DFT results

## defect chalcopyrite cadmium aluminum selenide
PBEsol results
volume per atom: 25.2 Å^3/atom
measured: volume = 25.20 Å³/atom (diffraction)

## CuLa in R-3m, no. 166
rev-vdW-DF2 results
volume per atom: 25.2 Å^3/atom

## SnSi4Ge2C in Cm, no. 8
LDA results
remark: without LO-TO splitting
maximum zone-center phonon frequency (no LO-TO splitting): 730 cm^-1

## MnNbTa in Imma, no. 74, on the lattice of TaVMn
PBEsol results
min. optical phonon freq. at Γ (imag. as negative): 100.7 cm^-1

## VTaZnO6 in P1, no. 1
HSE12 results
theoretical bandgap energy: 4.62 eV

## FePTe in P21/c, on the lattice of FeAsTe
PET-OMat-S (machine-learned potential) results
remark: without LO-TO splitting
maximum zone-center phonon frequency (no LO-TO splitting): 379 cm^-1

## Hg2CdMg3S6 in C2/m, no. 12
LDA results
theoretical bandgap energy: 1.28 eV

## hexagonal close-packed nickel, +1.5% shear strain between [1-100] and [11-20]
r²SCAN results
magnetic moment per atom: 0.69 μB/atom
measured: unstrained Ni (Fm-3m): saturation moment per atom = 0.6 μB (bulk)

## BTO (BaTiO3) in Amm2, no. 38, +1.5% shear strain between [001] and [010]
HSE06 results
theoretical bandgap energy: 3.68 eV
measured: unstrained BaTiO3 (tetragonal perovskite): band gap = 3.2 eV (approximate value)

## Al5PSb4 in I-4, no. 82, +2.4% biaxial strain in the (001) plane
r²SCAN results
min. optical phonon freq. at Γ (imag. as negative): 89.61 cm^-1
mean phonon thermal conductivity κ_ph at a temperature of 300 K: 31.16 W/(m K)
basal-plane (⊥ c) lattice thermal conductivity at room temperature: 31.88 W/(m K)
κ_L,c(300 K): 29.73 W/(m K)
orientation-averaged phonon thermal conductivity at room temperature for isotopically pure material: 31.88 W/(m K)

## In5N3P2 in R-3m, no. 166
HSE06 results
DOS within ~0.2 eV of E_F: 0.182 states/eV per atom

## 1T-VS2 in P-3m1, +2.25% shear strain between [11-20] and [0001]
HSE12 results
largest local magnetic moment (spin contribution): 1.185 μB

## Pb3CdS3Se in R3m, no. 160
sX-LDA results
theoretical lowest direct band-gap energy E_dir: 0.824 eV

## WHf4 in I4/m, no. 87
HSE12s results
volume per atom: 21.5 Å^3/atom

## V3NbSc4Si4 in I-42m, no. 121
BEEF-vdW results
remark: doubtful: the cell isn't fully relaxed
heat of formation: -0.62 eV/atom

## CsBrCl2 in R-3m
r²SCAN results
static ε_r: 7.4